| Compound | Space group | Case | expt. | Functional | Remark | Result |
|---|---|---|---|---|---|---|
| PbNa₂GeO₄ | I222 | - | - | PBEsol | - | average volume per atom 13.9 Å^3/atom |
| Ba₂Cu₂BiSb | P4̄m2 | - | - | HISS+SOC | - | average volume per atom 30.2 Å^3/atom |
| Mg₃Pt₃Al₂ | Immm | in the unit cell of Mg₃Pt₃Zn₂ | - | r2SCAN | - | average nearest-neighbor distance 2.588 angstrom; avg. NN distance at the Al site (12 neighbors) 2.740 angstrom |
| wurtzite InSb | - | [0001] axis strained uniaxially by -2.4% | unstrained InSb (F-43m): volume 33.98 Å³/atom (diffraction) | r2SCAN | - | average volume per atom 34.7 Å^3/atom |
| SnPSe | Pnna | biaxially strained by -1% in the (001) plane | - | rev-vdW-DF2 | - | theoretical minimum vertical band gap 1.201 eV |
| TlLiIrCl₆ | P312 | - | - | MACE-MPA-0 (machine-learned potential) | doubtful: it relaxed to a cell whose proportions differ from the given one's by over 8%; without LO-TO splitting | highest Γ-point phonon frequency 317 cm^-1 |
| AlNbO₄ | P2₁2₁2 | biaxially strained by +0.5% in the (100) plane | - | DSH | - | theoretical minimum vertical band gap 4.847 eV |
| Pb₃SiC | Ima2 | - | - | LDA | doubtful: it includes the strain energy of another functional's geometry | E_form 0.51 eV atom⁻¹ |